| Crystal | Symmetry | Case | Method | Remark | Result | experiment |
|---|---|---|---|---|---|---|
| YPdP | P6_3/mmc | - | HSE | - | volume 19 Å³ per atom | - |
| WNbZrSnS8 | P-1 | - | r²SCAN | - | density 4.574 g/cm³; mean distance to the nearest neighbour 2.458 Å; lattice constant a 6.842 Å; lattice constant b 7.047 Å; lattice constant c 7.464 Å; mean distance from the Nb site to its 6 nearest neighbours 2.477 Å | - |
| Mo7Rh | P4/mmm | - | MACE-MPA-0 (machine-learned potential) | - | volume 16 Å³ per atom | - |
| Hf2ZrVN4 | Pmmm | - | HSE | - | density of states within about 0.2 eV of the Fermi level 0.191 states/eV per atom; spin polarisation near the Fermi level -11.67 %; largest spin moment on one atom 2.101 μB | - |
| ordered GeS1.5Se0.5 | Pm | - | r²SCAN | - | hole mass (harmonic mean over directions) 0.504 m_e | - |
| SrAuAg | P-6m2 | - | DFT-LDA | - | formation energy -0.5 eV per atom | - |
| Pt2GeSi | Fm-3m | - | DFT-LDA | - | volume 15 Å³ per atom | - |
| cubic aluminum nitride | F-43m | +0.75% axial strain in the [111] direction | r²SCAN | - | lowest optical phonon at the zone centre (negative if imaginary) 658.2 cm⁻¹; mean lattice thermal conductivity at 300 K 298.1 W/(m K); lattice thermal conductivity across the c axis at 300 K 300.1 W/(m K); lattice thermal conductivity along the c axis at 300 K 294.1 W/(m K); mean lattice thermal conductivity at 300 K with a single isotope of each element 298.6 W/(m K) | unstrained AlN (2H, P63mc): thermal conductivity 2.85 W/(cm K); unstrained AlN (P63mc): thermal conductivity 285 W/(m K) (295 K), thermal conductivity 180 W/(m K) (substrate ceramic) |
| MoZr3STe7 | P3m1 | - | HSE | - | density of states within about 0.4 eV of the Fermi level 0.284 states/eV per atom | - |
| IrIn6 | P4/mmm | ε_biax = -1.5% in the (110) plane | GGA-PBEsol | - | lowest optical phonon at the zone centre (negative if imaginary) 35.26 cm⁻¹ | - |
| HfPtAl | P6_3/mmc | using the TiPtAl cell parameters | GGA-PBEsol | without LO-TO splitting | highest zone-center phonon 365 cm⁻¹ | - |
| Ta2V3W | R-3m | - | SevenNet-0 (machine-learned potential) | - | elastic constant C44 44.81 GPa; Poisson's ratio (Hill average) 0.406; longitudinal speed of sound in a polycrystal 4.914 km/s; transverse speed of sound in a polycrystal 1.958 km/s; elastic Debye temperature 263.5 K | - |
| delafossite-type copper tantalum nitride | - | using the NaTaN2 cell parameters | r²SCAN | - | hole mass (harmonic mean over directions) 0.940 m_e | - |
| LiIn2SbTe2 | I-4m2 | +1.5% biaxial strain in the (110) plane | PBEsol+D3(BJ) | - | volume 32 Å³ per atom | - |
| ordered AlP0.5As0.5 | R3m | using the Ga2PAs cell parameters | DFT-LDA | - | computed smallest direct gap 2.116 eV | - |
| HfSTe | P6_3mc | - | HSEsol | doubtful | computed smallest direct gap 1.080 eV | - |
| rubidium dibromoiodide | R-3m | using the CsIBr2 cell parameters | PBEsol+D4 | - | lowest optical phonon at the zone centre (negative if imaginary) 36.07 cm⁻¹; mean electronic relative permittivity 3.920; long-wavelength refractive index (mean over directions) 1.980; birefringence (extraordinary less ordinary index) 0.640 | - |
| AlHCl | I4/mmm | using the InHCl cell parameters | HSE | - | computed band gap 3.2 eV | - |
| Hf2Nb2VN5 | P3m1 | - | PET-OMAD-S (machine-learned potential) | - | volume 11 Å³ per atom | - |
| TaPt | P4/mmm | - | HISS | - | volume 16 Å³ per atom | - |
| ordered MgS0.8Te0.2 | I-4m2 | ε_biax = -2% in the (001) plane | GGA-PBEsol | without LO-TO splitting | highest zone-center phonon 394 cm⁻¹ | - |
| Ba2CuAuO4 | P4/mmm | - | HSE | without LO-TO splitting | highest zone-center phonon 614 cm⁻¹ | - |
| ZrAuGa2 | P4/mmm | - | PET-MAD-S 1.6 (machine-learned potential) | - | formation energy -0.5 eV per atom | - |
| In3AlN3Sb | Pmm2 | - | r²SCAN | - | density of states within about 0.2 eV of the Fermi level 0.122 states/eV per atom | - |
| NaCdGaTe3 | Cm | - | MACE-MPA-0 (machine-learned potential) | without LO-TO splitting | highest zone-center phonon 195 cm⁻¹ | - |
| Al5Bi2AsSe3 | Pmm2 | - | PBEsol+D3(BJ) | - | computed band gap 0.3 eV | - |
| TiCd2 | P6/mmm | - | r²SCAN | - | density 7.680 g/cm³; mean distance to the nearest neighbour 2.834 Å; lattice constant a 4.757 Å; lattice constant c 3.009 Å; mean distance from the Cd site to its 11 nearest neighbours 3.004 Å | - |
| TaRuRhAl | I-4m2 | - | PET-OMAD-S (machine-learned potential) | - | formation energy -0.7 eV per atom | - |
| BiSbSSe2 | P3m1 | - | optPBE-vdW | - | computed band gap 0.4 eV | - |
| silver diphosphide | P2_1/c | - | r²SCAN | without LO-TO splitting | highest zone-center phonon 473 cm⁻¹ | - |
| YTeBr | Pmmn | ε_biax = -1% in the (001) plane | HSE06+D3 | without LO-TO splitting | highest zone-center phonon 203 cm⁻¹ | - |
| YGa6AlN8 | P-42m | - | r²SCAN | - | hole mass (harmonic mean over directions) 2.151 m_e | - |